Simulation summary

tetragonal GaInSe₂ in P4/mmm was studied in SevenNet-l3i5 (machine-learned potential), where its bulk modulus B0 equals 47 GPa.

Sb2Se2Te in R-3m was studied in MACE-MPA-0+D3(BJ) (machine-learned potential), where its atomic volume equals 27.9 Å3/atom. Measurements on Sb2Se2Te (R3m) find a volume of 28.79 Å³/atom (diffraction).

Within r2SCAN meta-GGA, V in Im-3m (at 3 GPa) is found to have an atomic volume of 13.1 Å3/atom. Measurements on V (Im-3m) at ambient pressure find a volume of 13.94 Å³/atom (diffraction).

Within GGA-PBE, tetragonal Ba₄ORbSb₃ in I4/mcm (-1% biaxial strain in the (001) plane) is found to have a lattice parameter along the a axis of 8.963 Å, a c lattice constant of 16.76 Å, a calculated density of 5.012 g/cm^3, a mean nearest-neighbour distance of 2.876 Å, a shortest bond length from O to its first coordination sphere of 2.546 Å and a maximum first-shell bond length around oxygen of 2.546 Å. In experiments on unstrained Ba4ORbSb3 (I4/mcm), a = 8.937 Å (X-ray diffraction).

orthorhombic HfNbO₈Ti₂ in Cmmm was studied in GGA-PBEsol, where its E_f equals -3.06 eV per atom.

Within r2SCAN meta-GGA, hexagonal CuPSr in P6₃/mmc (remark: doubtful) is found to have a DOS within ~0.2 eV of EF of 0.041 states/eV per atom.

hexagonal CO₄Si in P6̄m2 was studied in LAK, where its effective mass of electrons equals 0.68 m_0.

Within PBE+D3, Zn3P2 in Pn-3m is found to have an atomic volume of 17.8 Å3/atom. When Zn3P2 (P42/nmc) is measured, the volume is 18.59 Å³/atom (diffraction).